Computed values

Compound  Space group  experiment  Theory  Result
Al3PAsBi  Imm2  -  GGA-PBEsol  density ρ 4.444 g/cm³; mean nearest-neighbor separation 2.483 angstrom; unit cell dimension a 4.117 angstrom; b-axis length 4.119 angstrom; c-axis lattice parameter 17.45 angstrom; average nearest-neighbor distance at the 4-coordinate Al site 2.525 angstrom
tetragonal SiS2  -  a = 5.42, c = 8.718 Å (diffraction); SiS2 (Ibam): density 2020 kg/m³ (298 K)  PBE+D3(BJ)  density ρ 2.401 g/cm³; mean nearest-neighbor separation 2.141 angstrom; unit cell dimension a 5.396 angstrom; c-axis lattice parameter 8.759 angstrom; shortest Si nearest-neighbor distance 2.141 angstrom
Sb2Sr2MgFe2O8  I4/mmm  -  PBE+D3(BJ)  density ρ 5.645 g/cm³; mean nearest-neighbor separation 2.094 angstrom; unit cell dimension a 3.654 angstrom; c-axis lattice parameter 30.08 angstrom; average nearest-neighbor distance at the 8-coordinate Mg site 2.296 angstrom
Sn2ReTaS8  Pmm2  -  r2SCAN+D3(BJ)  density ρ 5.698 g/cm³; mean nearest-neighbor separation 2.459 angstrom; unit cell dimension a 3.387 angstrom; b-axis length 11.98 angstrom; c-axis lattice parameter 6.183 angstrom; average nearest-neighbor distance at the 6-coordinate Re site 2.402 angstrom
LiAgB2Si2  P-3m1  -  GGA-PBE  density ρ 3.914 g/cm³; mean nearest-neighbor separation 2.250 angstrom; unit cell dimension a 3.430 angstrom; c-axis lattice parameter 8.018 angstrom; average nearest-neighbor distance at the 3-coordinate Si site 1.983 angstrom
Ta2LuLaO8  P2  -  GGA-PBE  density ρ 8.360 g/cm³; mean nearest-neighbor separation 2.002 angstrom; unit cell dimension a 5.215 angstrom; b-axis length 5.708 angstrom; c-axis lattice parameter 5.393 angstrom; angle β between the conventional lattice vectors a and c 95.97 degrees
Zn3Be2S3Se2  R3m  -  GGA-PBEsol  density ρ 4.231 g/cm³; mean nearest-neighbor separation 2.261 angstrom; unit cell dimension a 3.720 angstrom; c-axis lattice parameter 46.01 angstrom; average nearest-neighbor distance at the 4-coordinate Be site 2.240 angstrom
Sc2InN3  P-3m1  -  GGA-PBEsol  density ρ 5.881 g/cm³; mean nearest-neighbor separation 2.249 angstrom; unit cell dimension a 3.218 angstrom; c-axis lattice parameter 15.54 angstrom; average nearest-neighbor distance at the 6-coordinate In site 2.309 angstrom